Neutral interstitial In in InAs (indium arsenide) (supercell size: 32 atoms, chemical potential limit: As-rich) was studied in DFT (r2SCAN) (remark: doubtful: it includes the strain energy of another functional's geometry), where its defect formation energy equals 4.18 eV. Within DFT (PBE), a (110)-oriented intermetallic Pt2AgZn surface (P4/mmm) (slab thickness = 4.0 Å) is found to have a surface energy σ of 1.42 J m-2. Within LAK, a neutral Al-on-Sc antisite defect (site 1 of 2) in scandium aluminum indium nitride (Sc4AlInN6) (Cmmm) (24-atom host supercell, chemical potentials taken from the elemental phases) (remark: doubtful: it includes the strain energy of another functional's geometry) is found to have a defect formation energy of 2.03 eV. a (110)-oriented TiGeSi surface (F222) (slab thickness = 4.3 Å) was studied in DFT-LDA, where its DOS near E_F (about ±0.2 eV) equals 0.553 states/eV per atom. Within DFT (r2SCAN), Mg substituting for Li in LiCr3O8 (Pnnm) (1 in 4) (remark: not the ground state) is found to have a unit-cell parameter a of 6.204 angstrom, a b of 8.211 angstrom, a lattice parameter c of 5.453 angstrom, an avg. dopant–NN distance (6 neighbors) of 2.076 angstrom and a volume change per atom of -0.107 %. Experimentally, Pt2Al3 (P-3m1) has a = 4.207, c = 5.173 Å (Ni2Al3 type, powder XRD with LaB6 standard). intermetallic Pt2Al3 (P-3m1) was studied in DFT (PBE), where its unit-cell parameter a equals 4.237 angstrom and its lattice parameter c equals 5.237 angstrom. Within PET-MAD-S 1.6 (machine-learned potential), the (110) surface of Ac (Fm-3m) (11.7 Å film) is found to have a surface energy σ of 0.66 J m-2. a (11-20)-oriented Hg2Cd3S4Se surface (R3m) (slab thickness = 8.5 Å) was studied in Stillinger-Weber (force field), where its surface energy σ equals 0.78 J m-2.